First-principles data

Pb2O3 (space group P21/c), at 16 GPa / vdW-DF-cx / computed smallest direct gap 1.208 eV
ordered Mg0.5Hg0.5S (space group P-4m2, No. 115), at 2 GPa / PBE0@PBE / computed smallest direct gap 2.911 eV
Bi3S3O2 (space group I4/mmm, No. 139), +3% uniaxial strain along [100], other dimensions held / r2SCAN+D3(BJ) / computed smallest direct gap 0.438 eV
WZ GaAs / hybrid DFT (HSE06) / computed smallest direct gap 1.377 eV [experiment: GaAs (ZnS type, F-43m): band gap 1.35 eV (298 K)]
ZnO (space group P63mc, No. 186) / hybrid DFT (HSE06) / computed smallest direct gap 2.405 eV [experiment: ZnO (wurtzite, P63mc): band gap 3.37 eV]
orthorhombic GeS (space group Pnma), -1.6% uniaxial strain along [001] / hybrid DFT (HSE06) / computed smallest direct gap 1.735 eV [experiment: unstrained GeS (Pnma): smallest direct gap 1.6 eV (single crystal, room-temperature absorption)]
ordered Sc0.6Al0.4N (space group R-3m, No. 166), +3% biaxial strain in the (0001) plane, other dimensions held / evGW0@r2SCAN / computed smallest direct gap 3.110 eV
H4PbNCl3 (space group R3, No. 146), at 12 GPa / hybrid DFT (HSE06) / computed smallest direct gap 4.509 eV
CsSbCl6 (space group R-3, No. 148) / hybrid DFT (HSE06) / computed smallest direct gap 3.471 eV
ZrSe2 (space group P63/mmc, No. 194) / HSE06+D3(BJ) / computed smallest direct gap 1.435 eV [experiment: ZrSe2 (P-3m1): smallest direct gap 1.61 eV]
Y6MoO12 (space group R-3, No. 148), +1.5% shear strain between [11-20] and [1-100] / hybrid DFT (HSE06) / computed smallest direct gap 3.710 eV
In3Al3P5Sb (space group Cm) / vdW-DF3-opt1 / computed smallest direct gap 0.759 eV
scheelite-type ScVO4 (space group I41/a, No. 88), -1.5% biaxial strain in the (001) plane / SG4 / computed smallest direct gap 2.391 eV [experiment: unstrained ScVO4 (I41/amd): optical gap 3.49 eV (77 K, lowest band of the luminescence excitation spectrum)]
GeSi5 (space group I-4m2), -3% uniaxial strain along [110] / hybrid DFT (HSE06) / computed smallest direct gap 1.132 eV
CaMgO2 (space group P4/nmm, No. 129) / hybrid DFT (HSE06) / computed smallest direct gap 4.603 eV
KRhSe2 (space group P-3m1, No. 164) / LDA+SOC / computed smallest direct gap 0.810 eV
ordered Sc0.25Ga0.25Al0.5N (space group P4mm, No. 99), at 4 GPa / M08-HX / computed smallest direct gap 4.668 eV
ordered CaS0.5Se0.5 (space group R-3m, No. 166), -1.5% uniaxial strain along [0001] / DD-PBE0 / computed smallest direct gap 4.266 eV
ordered Sc0.6Ga0.2Al0.2N (space group R3m, No. 160), +3% uniaxial strain along [0001] / MGGAC / computed smallest direct gap 3.160 eV
ordered MgS0.5Se0.5 (space group R-3m, No. 166) / revPBE0 / computed smallest direct gap 4.531 eV
TeSe3O (space group P1, No. 1) / r2SCAN50 / computed smallest direct gap 4.643 eV
ordered Ge0.5Sn0.5O2 (space group Pmmm, No. 47) / DFT (r2SCAN) / computed smallest direct gap 1.576 eV
ordered GaTe0.5S0.5 (space group P-3m1, No. 164), +2.25% shear strain between [1-100] and [0001] / GW (G₀W₀@PBEsol) / computed smallest direct gap 1.513 eV
AgSbF6 (space group R-3, No. 148) / hybrid DFT (HSE06) / computed smallest direct gap 4.116 eV